Compound & Symmetry & System & Theory & Remark & Result & experiment \\
\hline
ErCu4Al & P-6m2 & - & r²SCAN & - & formation energy per atom -0.27 eV/atom & - \\
ordered CaHf$_{0.125}$Ti$_{0.875}$O$_3$ (101) & I4/m, No. 87 & - & r²SCAN & - & surface energy per unit area 1.29 J m-2 & - \\
Cd(H$_2$PO$_3$)$_2$·H$_2$O & P-1, No. 2 & - & HSE06 & - & calculated minimum direct band gap 7.02 eV & - \\
ordered GeTe$_{0.125}$Se$_{0.875}$ & P-1, No. 2 & - & r2SCAN+D4 & - & formation energy per atom -0.19 eV/atom & - \\
Y2RhGa & P21/m & - & r2SCAN+rVV10 & - & mass density 6.54 g/cm³; formation energy with respect to competing phases 50 meV atom⁻¹; atomisation energy per atom 5.15 eV/atom; DOS(E$_F$) 0.84 per eV per atom & - \\
SrZn & Pnma, No. 62 & - & r²SCAN & the magnetic order is undecided & spin polarization ratio at the Fermi energy (absolute value) 3 % & - \\
Tc$_3$Fe$_2$Si$_3$ (11-20) & P6$_3$/mcm, No. 193 & - & r²SCAN & - & vacuum work function 4.85 eV & - \\
ZrFe$_3$Ge$_2$ & Pmmn, No. 59 & - & r²SCAN & - & formation energy per atom -0.29 eV/atom & - \\
Sr2TeF2 & I4/mmm & start: r²SCAN & G0W0 from r2SCAN & - & lowest direct QP gap from one-shot GW starting from r2SCAN 4.55 eV; difference between the direct and fundamental band gaps (G0W0 from r2SCAN) 0.39 eV & - \\
CuCd$_2$AlS$_4$ & I-4, No. 82 & - & HSE06 & - & calculated bandgap 2.22 eV & - \\
SrZn$_4$Ge$_3$ (102) & P4/mmm, No. 123 & - & r²SCAN & - & surface energy per unit area 0.56 J m-2 & - \\
Mg$_4$Zr$_3$ & I4/mmm, No. 139 & - & r2SCAN+rVV10 & - & calculated bandgap 0.00 eV & - \\
GdNi$_7$O$_{12}$ & Im-3, No. 204 & - & r2SCAN+U & - & formation energy per atom -1.30 eV/atom & - \\
Cs$_2$Mg$_3$SnP$_4$ & Cm, No. 8 & - & r2SCAN+rVV10 & - & mass density 3.50 g/cm³; formation energy with respect to competing phases 15 meV atom⁻¹; atomisation energy per atom 3.13 eV/atom & - \\
La$_2$NiPt & Amm2, No. 38 & neutral platinum vacancy, Pt-rich & r²SCAN & - & ΔE$_f$ 2.70 eV & - \\
GaHf$_3$N$_2$ & P6$_3$/mmc, No. 194 & - & r2SCAN+rVV10 & - & K$_0$ 202 GPa & - \\
Ag$_2$CdSnTe$_2$Se$_2$ & Fmm2, No. 42 & neutral silver vacancy, Ag-rich & r2SCAN+rVV10 & - & ΔE$_f$ 0.36 eV & - \\
Hf$_2$CdN & Cmcm, No. 63 & - & r²SCAN & - & formation energy per atom -1.01 eV/atom & - \\
RaSm$_2$W$_4$O$_{16}$ & C2/c, No. 15 & - & HSE06 & 4f levels left out & calculated bandgap 5.51 eV & - \\
Ag$_{16}$Cd$_7$RhGe$_8$Te$_8$Se$_{24}$ & P1, No. 1 & - & r2SCAN+rVV10 & - & formation energy per atom -0.26 eV/atom & - \\
Sr$_4$IrO$_6$ & R-3c, No. 167 & - & r2SCAN (on a learned potential's structures, which DFT didn't relax again where its forces were small, with any size correction from that potential's own relaxations) & here with no correction for the supercell's size & activation energy for oxygen migration by the vacancy mechanism along the most favourable path 1.14 eV & - \\
Sr$_3$Pd$_4$In$_4$ (110) & I-43m, No. 217 & - & the study of a molecule's splitting in DFT (r2SCAN, on a path from the gas that only a learned potential relaxed) & on the Pd side of (110) & dissociative adsorption barrier of gas-phase H$_2$S (r2SCAN) 0.00 eV & - \\
NaZnAs & P4/nmm, No. 129 & - & r²SCAN & - & shear elastic modulus 25 GPa; Young's modulus E 64 GPa & - \\
SrMn$_3$Al$_9$ & C2/m, No. 12 & - & r²SCAN & - & max. atomic moment 2.98 Bohr magnetons; magnetic polarization J 0.00 T; spin polarization ratio at the Fermi energy (absolute value) 0.00 %; energy of the lowest non-ferromagnetic order relative to the ferromagnetic state -5 meV per magnetic atom & - \\
Zn$_3$V$_2$TeO$_{10}$ & P2$_1$/c, No. 14 & - & r²SCAN & - & shear elastic modulus 25 GPa; Young's modulus E 68 GPa & - \\
gamma-Fe2SiO4 & Fd-3m & - & r2SCAN+U & - & mass density 4.82 g/cm³; formation energy with respect to competing phases 16 meV atom⁻¹ & density = 4.85 g/cm³ (spinel) \\
Ni$_2$ZnSi$_2$ (0001) & P-3m1, No. 164 & - & r²SCAN & - & r²SCAN adsorption energy E$_{ads}$ of molecularly adsorbed H$_2$O -0.33 eV & - \\
wurtzite indium arsenide & - & - & HSE06 with spin-orbit coupling & - & calculated bandgap 0.35 eV & InAs (wurtzite, P63mc): band gap = 0.48 eV (nanostructure, 10 K, polarized photocurrent spectroscopy) \\
SrPd & Cmcm, No. 63 & - & GGA-PBEsol & - & formation energy per atom -0.55 eV/atom & - \\
Hf$_2$Pb & I4/mmm, No. 139 & no spin & r2SCAN+rVV10 & - & shear elastic modulus 30.1 GPa; Young's modulus E 82.8 GPa & - \\
manganese(III) oxychloride & P2$_1$/m, No. 11 & - & HSE06 & - & calculated bandgap 2.28 eV & - \\
zincblende magnesium telluride & - & - & NEVPT2 & - & E(⁴T_1(F)) of Co²⁺ 0.652 eV; Co²⁺ ⁴A_2 → ⁴T_1(P) transition energy 2.25 eV & - \\